[DFT (PBEsol)] CdZn2Se3 [Imm2], P = 2 GPa (remark: doubtful): average electronic part of the relative permittivity = 7.582, mean long-wavelength refractive index = 2.754
[MACE-MPA-0 (machine-learned potential)] Mo2IrRh [P4/mmm], under biaxial strain of +2.4% in the (001) plane, other dimensions fixed: wavenumber of the lowest-lying optical phonon at the Brillouin zone centre (negative if imaginary) = 50.55 cm-1
[r2SCAN meta-GGA] ordered Zn0.8Cd0.2S0.6Se0.4 [I4mm]: wavenumber of the lowest-lying optical phonon at the Brillouin zone centre (negative if imaginary) = -35.12 cm-1
[r2SCAN meta-GGA] Ga3BP4 [P-4m2], (001)-plane biaxial strain: +1.5%: wavenumber of the lowest-lying optical phonon at the Brillouin zone centre (negative if imaginary) = 96.46 cm-1
[DFT (PBEsol)] L12 TaCo3 [Pm-3m], under biaxial strain of +2.4% in the (111) plane, other dimensions fixed (remark: without LO-TO splitting): highest phonon wavenumber at q = 0 (without LO–TO splitting) = 249 cm-1
[r2SCAN meta-GGA] Os3As2 [P-3m1], shear strain of +3% between the [0001] and [11-20] directions: average nearest-neighbor distance ⟨dNN⟩ = 2.434 Å, minimum first-shell distance around As = 2.393 Å, longest As bond length in the first coordination shell = 2.655 Å
[r2SCAN+D3(BJ)] Be2Zn3SSe4 [R3m] (remark: doubtful: it includes the strain energy of another functional's geometry): enthalpy of formation = -0.9 eV atom⁻¹
[MACE-MPA-0 (machine-learned potential)] PbLaAuSeTe2 [Cmcm]: mean atomic volume = 30 A^3/atom
[optB86b-vdW] WCoGe [P63mc], at the lattice parameters of NbCoGe: DOS within ~0.2 eV of EF = 0.876 states/eV per atom
[DFT (PBEsol)] Rb2LiRhBr6 [P-3m1], +3% strain applied along the [11-20] axis: mean atomic volume = 30 A^3/atom
[r2SCAN+SOC] PdNiO2 [R-3m], (0001)-plane biaxial strain: +1%: mean atomic volume = 11 A^3/atom
[optB86b-vdW] Zr3MoRu2Si3 [Amm2]: DOS within ~0.2 eV of EF = 0.358 states/eV per atom
[DFT (PBEsol)] Al2GeS [I-42d], (110)-plane biaxial strain: -0.5%: energy relative to the unstrained structure = 0.467 meV per atom, average in-plane stress (tensile positive) = -0.689 GPa
[DFT (PBEsol)] Ti6Ga2C [P4/mmm], +1% uniaxial strain along [001]: wavenumber of the lowest-lying optical phonon at the Brillouin zone centre (negative if imaginary) = 137.1 cm-1
[DFT (PBEsol)] Ag4O3 [I41/amd] (remark: without LO-TO splitting): highest phonon wavenumber at q = 0 (without LO–TO splitting) = 537 cm-1
[MACE-MPA-0 (machine-learned potential)] ordered Ta0.5Nb0.5W0.5Mo0.5 [I4/mmm]: G_Hill = 82.48 GPa, VRH-averaged elastic modulus E = 224.9 GPa, frequency of the highest optical mode at Γ in the computed cell = 232.9 cm-1, ΔE_mix vs. P4/mmm Ta2WMo and P4/mmm Nb2WMo = 3.912 meV per atom, Poisson's ratio (Voigt–Reuss–Hill average) = 0.363, polycrystalline longitudinal elastic wave velocity vl = 5.329 km/s [experiment: Ta0.5Nb0.5W0.5Mo0.5 (alloy, Im-3m): Young's modulus = 220 GPa (296 K, static compression test)]
[HSE06 hybrid DFT] Fe4HfSi3 [P4/mmm], -2% biaxial strain in the (001) plane: wavenumber of the lowest-lying optical phonon at the Brillouin zone centre (negative if imaginary) = 179.2 cm-1
[PET-MAD-S 1.6 (machine-learned potential)] KNaCd2Bi2 [P4mm]: elastic stiffness constant C44 = 8.66 GPa, Poisson's ratio (Voigt–Reuss–Hill average) = 0.290, polycrystalline longitudinal elastic wave velocity vl = 2.407 km/s, transverse elastic wave velocity in the polycrystal = 1.308 km/s, Debye temperature from elastic constants = 137.7 K
[DFT (PBEsol)] HfNbTa2Ge2 [Cmcm]: wavenumber of the lowest-lying optical phonon at the Brillouin zone centre (negative if imaginary) = -49.16 cm-1
[SevenNet-0 (machine-learned potential)] Zn4CuGaAs [P4/mmm]: elastic stiffness constant C11 = 80.57 GPa, elastic stiffness constant C12 = 50.38 GPa, elastic stiffness constant C13 = 53.52 GPa, elastic stiffness constant C33 = 89.18 GPa, elastic stiffness constant C44 = -7.73 GPa
[DFT-LDA] LuCuGa [P63/mmc]: mean atomic volume = 17 A^3/atom
[r2SCAN meta-GGA] MoNi2Al [P4/mmm], shear strain of +4.5% between the [110] and [001] directions: DOS within ~0.2 eV of EF = 0.757 states/eV per atom, average vF = 3.830 10⁵ m/s, energy relative to the unstrained structure = 12.18 meV per atom, tangential stress = 7.065 GPa
[TASK] Fe2BiSbO8 [Immm], +0.8% strain applied along the [100] axis: highest spin moment of any atom = 4.262 μB
[HSE06 hybrid DFT] Ba2Ga2O5 [C2/m]: calculated bandgap energy = 4.5 eV